Calculated properties

crystal, symmetry, theory, result, experiment
LaNiGe, "I41md, No. 109", r2SCAN meta-GGA, electric field gradient V_zz at La -5.12 ×10²¹ V/m²; EFG asymmetry parameter η at the La site 0.62; unsigned quadrupole coupling constant (QCC) of La 25.5 MHz; highest ν_NQR(La) 5.24 MHz; electric field gradient V_zz at Ni 5.93 ×10²¹ V/m²; EFG asymmetry parameter η at the Ni site 0.22, -
La2Pd3Sb, "P63/mmc, No. 194", r2SCAN meta-GGA, Pd–Pd nearest-neighbor distance 2.64 angstrom; Pd–Sb nearest-neighbor distance 2.64 angstrom; La–Pd nearest-neighbor distance 3.25 angstrom, -
Ho3Pd4Ge4, "Immm, No. 71", r2SCAN meta-GGA, small-sphere absorption in water over the 400–700 nm range 13 μm²/μm³; small-sphere absorption in water over the 700–1350 nm range 6.0 μm²/μm³, -
Ba8Sr, "Cmcm, No. 63", r2SCAN meta-GGA, elastic stiffness C11 18.8 GPa; elastic stiffness C12 8.6 GPa; elastic stiffness C13 2.0 GPa; elastic stiffness C22 18.8 GPa; elastic stiffness C23 1.9 GPa; elastic stiffness C33 18.5 GPa, -
CeN, Fm-3m, r2SCAN meta-GGA, compression modulus 123 GPa, "bulk modulus = 135.2 GPa (powder, angle-dispersive synchrotron XRD in diamond anvil cell)"
TmNi2Al3, P6/mmm, r2SCAN meta-GGA, density of states at the Fermi level 0.35 per eV per atom, -
CrFePt2, "I-4m2, No. 119", r2SCAN meta-GGA, Cr–Pt nearest-neighbor distance 2.69 angstrom; Fe–Pt nearest-neighbor distance 2.69 angstrom, -
Sc2Ni2Bi, "P4/mbm, No. 127", r2SCAN meta-GGA, CIE L* 79; color coordinate a* 0.00; b* (CIELAB color) 2; chroma in the CIE L*a*b* colour space 2, -
InBr3, "C2/m, No. 12", r2SCAN+rVV10, Pugh ratio (K/G) 1.76; longitudinal sound velocity 2.43 km/s; S-wave velocity V_S 1.38 km/s; average elastic wave velocity v_m 1.53 km/s; θ_Debye 146 K; minimum lattice contribution to the thermal conductivity 0.29 W m-1 K-1, -
CaMgPtSn, Cmc21, r2SCAN meta-GGA, Pt 5d orbital occupancy per atom 9.3; occupied Pt 5d band centre relative to E_F -3.47 eV; Sn 5s orbital occupancy per atom 1.6; occupied Sn 5s band centre relative to E_F -7.74 eV; Sn 5p orbital occupancy per atom 3.7; occupied Sn 5p band centre relative to E_F -2.80 eV, -
CaLaIn2, "P4/mmm, No. 123", r2SCAN meta-GGA, density of states at the Fermi level 0.57 per eV per atom, -
Rb2KAg3P2, R-3m, r2SCAN + SOC, valence-band spin splitting Δ_v 0.00 meV; valence-band linear Rashba/Dresselhaus spin-splitting coefficient 0.00 eV Å; CB spin splitting 0.00 meV; k-linear conduction-band spin-splitting coefficient 0.00 eV Å, -